Sr2NbSnO6 (space group I4/m) by PBE (remark: doubtful: it includes the strain energy of another functional's geometry) -> E_form -2.47 eV per atom
SrZrN2 (space group R-3m), -0.8% biaxial strain in the (0001) plane by PET-MAD-S 1.6 (machine-learned potential) -> mean atomic volume 14.4 Å³/atom
sphalerite-type cadmium selenide, [110] axis strained uniaxially by +1% by PBE0 -> calculated lowest direct band-gap energy E_dir 2.008 eV [measured: unstrained CdSe (zincblende, F-43m): band gap 1.7 eV (300 K)]
SnVGe2 (space group Pmm2), on the lattice of SnSiGe2 by PBEsol -> nearest-neighbor distance averaged over all atoms 2.469 Å, avg. NN distance at the V site (4 neighbors) 2.507 Å
EuIn₂Al₂ (space group Imm2) by PBE -> net spin moment 1.40 μ_B/atom
Si₃C₂Ge (space group P3m1) by GFN1-xTB (tight binding) (remark: doubtful: it relaxed to a cell whose proportions differ from the given one's by over 8%; without LO-TO splitting) -> ω_max(Γ) 704 cm^-1
ZnGeN₂ (zinc germanium nitride) (space group R3̄m), (101̄0) in-plane biaxial strain of +1% by r2SCAN -> average electron effective mass 0.34 m_e
In2PbP2 (space group Cmcm), -1.6% uniaxial strain along [100] by PBEsol -> total energy per atom referenced to zero strain 2.693 meV/atom, longitudinal stress in uniaxial tension (+) or compression (−) -2.114 GPa
TiPtSe₄, nanosheet by PBEsol (remark: doubtful) -> density of states within about 0.2 eV of the Fermi energy 0.264 states/eV per atom
h-boron nitride, [11̄00] axis strained uniaxially by +3% by rev-vdW-DF2 -> mean transverse strain ε_trans -0.206 %
SrCaSi (space group Pnma), (001) in-plane biaxial strain of -1% by PET-MAD-S 1.6 (machine-learned potential) -> total energy per atom referenced to zero strain 1.355 meV/atom, average in-plane normal stress (+ tensile, − compressive) -0.728 GPa
SrCaMn2Bi4 (space group P4mm) by PBE (remark: not the ground state) -> spin polarisation in the vicinity of the Fermi level -26.64 %, maximum site-projected spin moment 3.779 μB
CuCr₂S₄ (copper thiochromite) (space group Fd3̄m) by PBE -> mean atomic volume 17.0 Å³/atom [measured: volume 16.88 Å³/atom (diffraction)]
Al₂PAs (space group R3m), (0001) in-plane biaxial strain of -1.2% by PBE -> mean atomic volume 21.8 Å³/atom
monoclinic barium bismuthate (space group C2/m), (010) in-plane biaxial strain of +2.4% by MACE-MPA-0 (machine-learned potential) -> mean atomic volume 17.7 Å³/atom [measured: unstrained BaBiO3 (C2/m): volume 16.51 Å³/atom (diffraction)]
VW₄Ge₃Si₇ (space group Cm) by PBEsol -> density of states within about 0.4 eV of the Fermi energy 0.253 states/eV per atom
hexagonal potassium bismuthide (space group P6₃/mmc) by PBE -> mean atomic volume 46.4 Å³/atom [measured: volume 45.17 Å³/atom (diffraction)]
MoRu (space group P6̄m2) by r2SCAN (remark: doubtful: it includes the strain energy of another functional's geometry) -> E_form 0.11 eV per atom
Ba₂ZrSnO₆ (space group Fm3̄m) by PBEsol -> E_form -2.87 eV per atom
CdSnO₃ (cadmium metastannate) (space group R32) by PBEsol -> mean atomic volume 12.9 Å³/atom
Sc2Ge2S5 (space group P-3m1) by LAK -> calculated lowest direct band-gap energy E_dir 1.331 eV
CuCo₇ (space group P4/mmm) by PBE -> net spin moment 1.41 μ_B/atom
ZnCdW2O6 (space group R32), -3% biaxial strain in the (0001) plane by PBEsol -> lattice parameter a 5.368 Å, cell parameter along the c axis 13.38 Å, density 9.569 g/cm3, nearest-neighbor distance averaged over all atoms 2.001 Å, shortest Zn–neighbor distance in the first coordination shell 1.998 Å, distance from zinc to the furthest atom in its first coordination sphere 1.998 Å
InP₃ (indium triphosphide) (space group R3̄m) by PBE -> mean atomic volume 20.8 Å³/atom [measured: volume 19.79 Å³/atom (diffraction)]
InSe (indium monoselenide), nanosheet, biaxial strain ε∥ = +1% by PBE -> EA 4.66 eV
Cd5S2SeTe2 (space group R3m), -2.25% uniaxial strain along [0001] by PBEsol -> total energy per atom referenced to zero strain 2.666 meV/atom, longitudinal stress in uniaxial tension (+) or compression (−) -1.287 GPa
TaNb₂C₃ (space group Immm), (001)-plane biaxial strain: +2%, cell clamped out of plane by LDA (remark: without LO-TO splitting) -> ω_max(Γ) 631 cm^-1
MgAlSe₂I (space group P2/m) by PBE0@PBE -> calculated lowest direct band-gap energy E_dir 2.920 eV
CaMg₂N₂ (calcium magnesium nitride) (space group P3̄m1) by SevenNet-l3i5 (machine-learned potential) (remark: without LO-TO splitting) -> ω_max(Γ) 490 cm^-1
Sn₂ZnCd₃SSe₅ (space group P3m1) by LAK (remark: doubtful: it includes the strain energy of another functional's geometry) -> E_form -0.60 eV per atom
Hg₂Zn₃S₄Se (space group Imm2) by PBEsol -> average electron effective mass 0.07 m_e
Ti₆BSi₂ (space group P6̄2m), (0001) in-plane biaxial strain of +1.6% by MACE-MPA-0 (machine-learned potential) -> mean atomic volume 14.9 Å³/atom [measured: unstrained Ti6BSi2 (P-62m): volume 14.86 Å³/atom (diffraction)]